DFT results

Formula & Symmetry & Case & experimental value & Method & Remark & Result \\
\hline
SrSb$_{3}$ & #12 & - & - & DFT (LDA) & doubtful: it includes the strain energy of another functional's geometry & formation energy -0.42 eV/atom \\
scheelite-type BaMoO4 & I41/a & +2.4% uniaxial strain along [100], other dimensions held & - & DFT-PBEsol & - & lowest optical phonon at the zone centre (negative if imaginary) 76.44 cm⁻¹; mean electronic relative permittivity 3.606; long-wavelength refractive index (mean over directions) 1.899 \\
TiSrLi$_{2}$O$_{4}$ & #121 & - & - & BEEF-vdW & without LO-TO splitting & highest zone-center phonon 696 cm-1 \\
In$_{3}$P$_{2}$ & #166 & with the lattice vectors of In$_{3}$As$_{2}$ & - & DFT-PBEsol & - & lowest optical phonon at the zone centre (negative if imaginary) 54.28 cm⁻¹ \\
SiC & #24 & at p = 5 GPa & SiC (3C) at ambient pressure: band gap 2.3 eV (indirect; same value listed for 0 K and room temperature) & HSEsol & - & calculated band gap 0.00 eV \\
CuSrGe$_{3}$ & #107 & - & - & DFT-r2SCAN & without LO-TO splitting & highest zone-center phonon 219 cm-1 \\
GaAlWO$_{6}$ & P$\bar{3}$1c & on the lattice of InAlWO6 & - & HSE06+BSE & - & binding energy of the lowest direct exciton 0.694 eV; refractive index at 589 nm with excitons 2.355 \\
LiNbO3-type ZnGeO$_{3}$ & #161 & - & - & r2SCAN+D3(BJ)-ATM & - & mean electronic relative permittivity 4.271; long-wavelength refractive index (mean over directions) 2.067; birefringence (extraordinary less ordinary index) -0.026 \\
Mg5S2SeTe2 & R3m & - & - & PET-OMat-S (machine-learned potential) & - & elastic constant C44 11.80 GPa; Poisson's ratio (Hill average) 0.345; longitudinal speed of sound in a polycrystal 4.457 km/s; transverse speed of sound in a polycrystal 2.167 km/s; elastic Debye temperature 238.4 K \\
VFeInBr$_{6}$ & #149 & - & - & DFT-HSE06 & not the ground state; doubtful: it includes the strain energy of another functional's geometry & formation energy -1.05 eV/atom \\
BaAuZn2Sn & I4mm & - & - & SG4 & - & formation energy -0.45 eV/atom \\
Sr4ZnAu & P4/mmm & - & - & r2SCAN+rVV10 & - & density of states within about 0.2 eV of the Fermi level 1.331 states/eV per atom \\
InCr$_{2}$B & #194 & - & - & DFT (LDA) & doubtful & volume 12.2 Å³/atom \\
NbRh2Al & P4/mmm & - & - & DFT (LDA) & - & volume 14.0 Å³/atom \\
Bi$_{5}$Y$_{3}$O$_{4}$ & #5 & with the lattice vectors of Y$_{3}$Sc$_{5}$O$_{4}$ & - & DFT-HSE06 & - & density of states within about 0.4 eV of the Fermi level 0.171 states/eV per atom \\
MgRbP$_{3}$O$_{6}$ & #146 & - & - & DFT-HSE06 & - & calculated smallest direct gap 5.468 eV \\
ScLiC & #216 & uniaxially strained by +2% along [111], zero transverse strain & - & DFT-PBEsol & - & lowest optical phonon at the zone centre (negative if imaginary) 448.7 cm⁻¹ \\
In$_{2}$Au$_{2}$Ba & #139 & - & - & HSE12s & - & lowest optical phonon at the zone centre (negative if imaginary) 49.64 cm⁻¹ \\
Co$_{2}$VNbTi$_{8}$ & #139 & - & - & DFT-PBEsol & - & density 6.001 g/cm³; mean distance to the nearest neighbour 2.634 Å; lattice constant a 4.309 Å; lattice constant c 19.21 Å; mean distance from Nb to its 12 nearest neighbours 2.810 Å; mean distance from V to its 12 nearest neighbours 2.810 Å \\
Zn$_{2}$CdMgS$_{4}$ & #160 & - & - & DFT-r2SCAN & - & density 3.782 g/cm³; mean distance to the nearest neighbour 2.384 Å; lattice constant a 3.931 Å; lattice constant c 38.95 Å; mean distance from the S site to its 4 nearest neighbours 2.419 Å \\
ErFe2Si2 & I4/mmm & +2% biaxial strain in the (001) plane, other dimensions held & - & MS-B86bl & doubtful & magnetic moment 0.28 μB/atom \\
Fe3SnAl2 & P4/mmm & - & - & DFT (LDA) & - & formation energy -0.24 eV/atom \\
IrKS$_{2}$ & #160 & - & - & DFT-r2SCAN & - & lowest optical phonon at the zone centre (negative if imaginary) 106.8 cm⁻¹ \\
HfTa$_{2}$Si$_{2}$C$_{5}$ & #156 & - & - & DFT-r2SCAN & - & density of states within about 0.2 eV of the Fermi level 0.251 states/eV per atom \\
Ga$_{5}$AlP$_{4}$Bi$_{2}$ & #25 & with the lattice vectors of Ga$_{5}$AlP$_{4}$Sb$_{2}$ & - & DFT-PBEsol & - & calculated band gap 0.00 eV \\
Ag$_{2}$B$_{2}$TeS$_{2}$Se & #5 & - & - & DFT-HSE06 & - & volume 18.5 Å³/atom \\
Zn$_{2}$Sr & #191 & - & - & DFT-r2SCAN & - & formation energy -0.25 eV/atom \\
Si$_{4}$C$_{3}$Ge & #215 & at p = 4 GPa & - & WC & - & volume 12.4 Å³/atom \\
ZnNiY$_{2}$Si$_{2}$ & #25 & - & - & DFT-r2SCAN & - & volume 18.9 Å³/atom \\
ZrHf2SSe5 & P3m1 & at 1 GPa & - & optB88-vdW & - & calculated smallest direct gap 0.916 eV \\
PtBi$_{3}$In$_{6}$ & #8 & - & - & DFT-r2SCAN & doubtful: the cell and its end members may not have kept one structure & energy of mixing from In3Bi2 and In3Pt2 in the P-3m1 structure 18.78 meV/atom \\
defect chalcopyrite CdIn2Te4 & I-4 & at 2 GPa & CdIn2Te4 (I-4) at ambient pressure: band gap 1.27 eV (optical absorption) & DFT-PBEsol & - & calculated band gap 0.75 eV \\